CaHf3N4 (P63/mmc, #194) / optB88-vdW (remark: doubtful: it includes the strain energy of another functional's geometry) / formation enthalpy: -1.93 eV/atom
AlB2-type hafnium diboride (P6/mmm, #191), (10-11) surface plane, 10.6 Å thin film / HSE03 / calculated bandgap energy: 0.00 eV; vs experiment: bulk HfB2 (P6/mmm): band gap 0 eV (a metal, no gap)
Zn5Se2Te3 (Imm2, #44) / HSE06 hybrid DFT / calculated largest gap near EF: 1.871 eV / calculated HOMO-LUMO gap: 1.871 eV
SnGeTe3 (P-31m) / r2SCAN+rVV10 / cell parameter a: 7.158 Å / unit cell dimension c: 7.155 Å
Pd5CuSe8 (I-4m2), neutral Se vacancy (next to 4 Pd), 28-atom cell, from the pure elements / DFT (PBEsol) / energy of formation: 1.59 eV
Zr2CuZn6 (P-3m1, #164), (10-10) surface plane, 9.3 Å thin film / HSE06 hybrid DFT (remark: doubtful: it includes the strain energy of another functional's geometry) / surface energy: 1.43 J m⁻²
SrPt2Zn4 (P42/mnm, #136), neutral platinum monovacancy, 28 atoms/cell / AM05 / N(E) within ~0.4 eV of EF: 0.315 states/eV per atom
Cs4Tl4Te4SeS (P-1) / r2SCAN meta-GGA / density: 5.393 g/cc / avg. NN distance rNN: 3.042 Å / cell parameter a: 8.334 Å / length of lattice vector b: 8.668 Å / unit cell dimension c: 9.778 Å / average nearest-neighbor distance around S (CN = 2): 2.644 Å
LaScP (I4/mmm, #139), magnesium at the scandium position, 1 of 10 replaced / DFT (PBEsol) / N(E) within ~0.4 eV of EF: 1.124 states/eV per atom
Ga2SeTe2 (Cm, #8), cadmium at the gallium position (next to 1 Se and 3 Te), 1 of 12 replaced / HSE06 hybrid DFT / calculated largest gap near EF: 0.562 eV / calculated HOMO-LUMO gap: 0.000 eV; vs experiment: undoped Ga2SeTe2 (defect zincblende with ordered vacancy planes, F-43m): band gap 1.22 eV (optical transmission and reflectance)
Bi4O7 (P-1) / r2SCAN meta-GGA / strong-absorption onset (α = 10 μm⁻¹): 2.329 eV / optical reflectivity at a wavelength of 589 nm: 23.87 % / RI at 589 nm: 2.896 / optical extinction coefficient at a wavelength of 589 nm: 0.189 / RI at 193 nm: 2.281 / optical extinction coefficient at a wavelength of 193 nm: 1.637
GeSiCSn (Pm, #6), neutral tin monovacancy (site 1 of 2), 32 atoms/cell / r2SCAN meta-GGA / displacement d_max of the most displaced host atom: 2.233 Å
Mg2Rh5CoB2 (P4/mbm, #127) / r2SCAN meta-GGA / cell parameter a: 9.317 Å / unit cell dimension c: 2.899 Å
SrSnF6 (R-3, #148), neutral fluorine monovacancy, 32 atoms/cell / HSE06 hybrid DFT (remark: doubtful: differences from other cells or methods may come from unequal k-meshes, smearings or other settings) / maximum local spin moment: 0.167 μB
ZrSnS4 (P21/m), sheet, 1 layer / r2SCAN+D3(BJ) / cleavage energy: 0.31 J m⁻²
ZrP2O6F2, neutral fluorine monovacancy in a sheet, 33 atoms/cell / HSE06 hybrid DFT (remark: doubtful) / ionisation energy: 7.29 eV